Simulation summary

* BiSb3SeTe5 (space group Cm), 2D sheet, 2 layers: HSE06@PBE theoretical band gap 0.7 eV
* TiNH (space group P4/nmm): HSE06 theoretical band gap 0.0 eV
* PdCs2S2 (space group Immm): mTASK theoretical band gap 1.8 eV
* Al6Ag6YLa2 (space group Fmmm): HSE06 theoretical band gap 0.0 eV
* Fe2CsSe3 (110) (space group Cmcm), 14.8 Å film: HISS theoretical band gap 0.0 eV
* lithium hexafluorogermanate (101) (space group P42/mnm), 8.1 Å film: HISS theoretical band gap 10.2 eV
* Ag3TeS3 (space group P21/m): HSEsol theoretical band gap 0.0 eV
* ZnSn2O3 (space group Pmn21), 2D sheet, 1 layer: HSE06+D3(BJ) theoretical band gap 3.0 eV
* Al2NiTi (001) (space group Cmcm), 6.2 Å film: r²SCAN+rVV10 theoretical band gap 0.0 eV
* Mn3N, (11-20) slab, about 8 Å thick, with Ni for the outermost Mn: PBEsol (remark: doubtful) theoretical band gap 0.0 eV
* americium(II) iodide (space group P21/c): HSE06 theoretical band gap 2.1 eV
* Cs2TeCl4Br2 (space group I4/mmm), (100) surface, 11.3 Å film: HSE06 theoretical band gap 3.2 eV
* YLaNa2Te2S2 (space group P2/m): WC theoretical band gap 1.4 eV
* Al2SiS (110) (space group I-42d), 3.9 Å film: HSE06 theoretical band gap 2.0 eV
* Ti5Sb (space group Cmmm): HSE06 theoretical band gap 0.0 eV
* Ta3Te2 (space group I4/mmm), sheet, 2 layers: HSE06+D3(BJ) theoretical band gap 0.0 eV
* Ti4C3O (11-20) (space group R-3m), 7.6 Å film: HSE06 theoretical band gap 0.0 eV
* Sr2HgGe (space group Fm-3m), (110) surface, 13.6 Å film: HSEsol+SOC theoretical band gap 0.0 eV
* RuIr3O8 (space group R-3): v2-sregTM theoretical band gap 0.0 eV
* Sn5S8Se2 (space group C2/m): HSE06+D3(BJ) (remark: doubtful: the k-points may have missed a band edge, or a crossing of bands) theoretical band gap 1.7 eV [experimental value: SnS1.6Se0.4 (alloy, P-3m1): band gap = 1.9 eV (300 K, piezoreflectance)]
* GaAl4PAs4 (space group Imm2), (100) surface, 4.0 Å film: LDA theoretical band gap 2.0 eV
* Ag5Se4 (001) (space group I4/m), 8.6 Å film: HSE06 theoretical band gap 0.0 eV
* YSiTe3 (space group P-31m), 2D sheet, 1 layer: HSE06+D3 theoretical band gap 1.7 eV
* HfZr2Ga2 (space group P4/mbm): r²SCAN-L theoretical band gap 0.0 eV
* AlZnPtRu (110) (space group F-43m), 12.7 Å film: PBEsol theoretical band gap 0.0 eV
* Pd6TiZr (space group P63/mmc): HSE06 theoretical band gap 0.0 eV
* MoZnF6 (space group R-3): HSE06 theoretical band gap 2.3 eV
* In2PAs (space group Pmn21), (100) surface, 4.2 Å film: r2SCAN theoretical band gap 2.0 eV
* HgCd2MgSe4 (space group I-42m): evGW0@r²SCAN theoretical band gap 1.7 eV
* L1₂-ordered AgPt3 (311), 3.6 Å film: HSE06 theoretical band gap 0.0 eV
* CoRhRu (space group I4mm): PBEsol+DMFT theoretical band gap 0.0 eV
* BiMoN3 (space group C2/c): DSH theoretical band gap 1.2 eV